Computed values

At the DFT-PBE level, In3NAs2 (I-4m2, #119) shows a volume of 24 Å³/atom.

At the DFT-PBEsol level, cubic CsO4Cl shows a volume of 20 Å³/atom. Measurements on it find a volume of 21.01 Å³/atom (diffraction).

According to DFT-PBE, xenotime YPO4 (I41/amd, #141) has a volume of 12 Å³/atom. Measurements on it find a volume of 11.87 Å³/atom (diffraction).

At the DFT-PBEsol level, TiBr2 (Fm-3m) shows a volume of 23 Å³/atom.

At the DFT-PBEsol level, BN (F-43m, #216) shows a volume of 6 Å³/atom. As measured, it has a volume of 5.91 Å³/atom (diffraction).

According to DFT-PBEsol, Be2C (Fm-3m) (-0.8% biaxial strain in the (001) plane) has a volume of 7 Å³/atom. As measured, unstrained Be2C (Fm-3m) has a volume of 6.77 Å³/atom (diffraction).

According to EAM (force field), Al3Pb (Pm-3m, #221) has a volume of 22 Å³/atom.

At the DFT-PBE level, rocksalt CsF (Fm-3m, #225) shows a volume of 28 Å³/atom. Measurements on it find a volume of 27.11 Å³/atom (diffraction).